Compound	Symmetry	System	Method	V/N [Å³ per atom]	measured
BeO	P6_3/m, No. 176	at 3 GPa	Tersoff (force field)	9.2	BeO (P63mc) at ambient pressure: volume 6.90 Å³/atom (diffraction)
Mg2AlGa3O8	R-3m, No. 166	-	r²SCAN	10.1	-
Ni2B	I4/mcm	-2% biaxial strain in the (001) plane	r²SCAN	8.3	unstrained Ni2B (I4/mcm): volume 8.82 Å³/atom (diffraction)
MgLiCuSnS4	I-4, No. 82	+3% biaxial strain in the (001) plane	GGA-PBEsol	21.3	-
CdSiP2	I-42d	-	r²SCAN	21.2	-
Ca2PbTe3	P-3m1, No. 164	-	LDA	30.9	-
Ga2Al2As3Sb	Cmm2, No. 35	-	r²SCAN	24.3	-
Sc2AgIn	P4/mmm, No. 123	at 1 GPa	r2SCAN-L	21.0	-
PtAg3	Pm-3m, No. 221	-1% uniaxial strain along [001]	HISS	16.8	-
W3RhAl4	Cmmm, No. 65	-	r²SCAN	14.8	-
AgIn2AsS2	I-4m2	at 2 GPa	GGA-PBEsol	24.5	-
VN2F4	P-1, No. 2	-	HSE06+D3(BJ)	15.8	-
Hf2SnS2Se4	P3m1	-1% uniaxial strain along [11-20]	HSE06+D3(BJ)	23.0	-
Cd4SSeTe2	Cm	-	HSEsol	29.9	-
CsZnCuSe2	Cmme, No. 67	-	GGA-PBEsol	26.4	-
V3Mo2	R-3m, No. 166	-	r2SCAN+SOC	14.1	-
KSrAs	F-43m, No. 216	-	MS2	36.0	-
Ti3Ru4Al	R-3m, No. 166	-	GGA-PBEsol	13.9	-
Ta2Si	I4/mcm, No. 140	+1.2% biaxial strain in the (110) plane	GGA-PBEsol	16.1	-
SrMgCd2Zn2	P-3m1, No. 164	-	GGA-PBEsol	22.6	-
HfTi3C2N2	P4/mmm, No. 123	-	GFN1-xTB (tight binding)	10.0	-
ZrMoC2	R3m	-	r2SCAN+SOC	11.7	-
Ta2WMoAs4	Amm2, No. 38	-	GGA-PBEsol	16.4	-
Al2Ga4As3Sb3	P3m1, No. 156	-	LDA	25.1	-